DFT results

HgSiSb2 in No. 160, at 4.5 GPa by DFT (PBE) => density of states within about 0.2 eV of the Fermi energy 0.375 states/eV per atom
Sr3HfTi2O9 in P4/mmm by DFT (PBE) => average volume per atom 13.0 Å³/atom
In2GaAlN4 in No. 82, (001) in-plane biaxial strain of -1.5% by DFT (PBEsol) (remark: doubtful) => average high-frequency dielectric constant 6.750, orientationally averaged refractive index in the long-wavelength limit 2.598
Mn2SeTe in No. 187, (11-20) in-plane biaxial strain of +0.5% by DFT (PBE) => out-of-plane strain ε⊥ for the (11-20) orientation -0.453 %
Sn3Si7 in R3m, -1% biaxial strain in the (0001) plane by DFT (PBE) => density of states within about 0.2 eV of the Fermi energy 0.056 states/eV per atom
Ga2Al4PAs5 in No. 8 by GFN1-xTB (tight binding) => Voigt–Reuss–Hill shear modulus 30.71 GPa, Hill-averaged Young's modulus 79.54 GPa, Poisson's ratio (Hill) 0.295, Vickers hardness (empirical model) 4.638 GPa, longitudinal wave velocity of the polycrystalline aggregate 5.094 km s⁻¹, polycrystalline transverse sound velocity 2.748 km s⁻¹
clinopyroxene MgGeO3 in No. 15, at the lattice parameters of MgSiO3 by DFT (PBE) => mean NN distance 1.781 Å, ⟨d⟩ from the Ge site to its 4 NNs 1.751 Å
Ag2Cu3InSn2 in No. 6, (100) in-plane biaxial strain of +1% by DFT (PBE) => density of states within about 0.2 eV of the Fermi energy 0.352 states/eV per atom, E_strain 0.918 meV per atom, mean in-plane stress (negative in compression) 0.880 GPa
KBa4Sb3O in No. 140 by r2SCAN meta-GGA => cell parameter a 8.905 Å, c 16.68 Å, density ρ 4.869 g/cc, mean NN distance 2.869 Å, shortest K–neighbor distance in the first coordination shell 3.577 Å, maximum first-shell bond length around potassium 3.577 Å [expt.: a = 8.824, c = 16.594 Å]
TiO2 in No. 62, (001) in-plane biaxial strain of +3% by GFN1-xTB (tight binding) (remark: doubtful: it relaxed to a cell whose proportions differ from the given one's by over 8%) => orientationally averaged effective hole mass (harmonic average) 1.060 m₀, E_strain 4.363 meV per atom, mean in-plane stress (negative in compression) 1.630 GPa [expt.: unstrained TiO2 (anatase, I41/amd): hole mass = 0.8 m_e (298 K)]
Ba4Zr3TaO12 in No. 229 by MACE-MPA-0 (machine-learned potential) => bulk modulus K 150 GPa
Ca2ZnAs2 in I4/mmm by PET-OMAD-S (machine-learned potential) (remark: doubtful: the cell is unstable against strain in DFT) => Voigt–Reuss–Hill shear modulus 12.10 GPa, Hill-averaged Young's modulus 32.77 GPa, C11 73.33 GPa, C12 34.35 GPa, C13 8.00 GPa, C33 90.17 GPa